Simulation summary

Formula; Space group; experimental value; Method; Result
BaAu2GeSeS3; P1; -; HSE06; "calculated least direct gap 1.57 eV; calculated band gap with spin-orbit coupling 1.44 eV; calculated least direct gap with spin-orbit coupling 1.54 eV"
Tl3NbSe2S2; Fmm2; -; HSE06; "calculated least direct gap 2.32 eV; calculated band gap with spin-orbit coupling 2.01 eV; calculated least direct gap with spin-orbit coupling 2.12 eV"
CuPbCsS₂; P2/c, monoclinic; -; HSE06; "calculated least direct gap 1.76 eV; calculated band gap with spin-orbit coupling 1.41 eV; calculated least direct gap with spin-orbit coupling 1.51 eV"
K₅AsO₄F₂; Amm2, orthorhombic; -; HSE06; "calculated least direct gap 5.38 eV; calculated band gap with spin-orbit coupling 5.38 eV"
PbCu2(AsO4)(OH)3·2H2O; P21/c; -; HSE06; "calculated least direct gap 4.06 eV; calculated band gap with spin-orbit coupling 4.05 eV"
barium trisulfide (BaS₃); P2₁2₁2, orthorhombic; BaS3 (P-421m): optical gap 2.6 eV (give or take 0.1, at room temperature, from a Tauc plot of transmittance, on a polycrystalline film), band gap 2.51 eV (nanostructure, diffuse reflectance); GW (G₀W₀@r2SCAN); "calculated least direct gap 2.54 eV; quasiparticle weight at valence top 0.75; quasiparticle weight at conduction bottom 0.78; calculated band gap with spin-orbit coupling 2.45 eV; calculated least direct gap with spin-orbit coupling 2.54 eV"
PuCdKCl₆; P3̄1c, trigonal; -; r2SCAN+rVV10; "calculated least direct gap 1.13 eV; calculated band gap with spin-orbit coupling 0.98 eV"
HgZn2O3; Fdd2; -; HSE06; "calculated least direct gap 0.89 eV; calculated band gap with spin-orbit coupling 0.85 eV; calculated least direct gap with spin-orbit coupling 0.85 eV"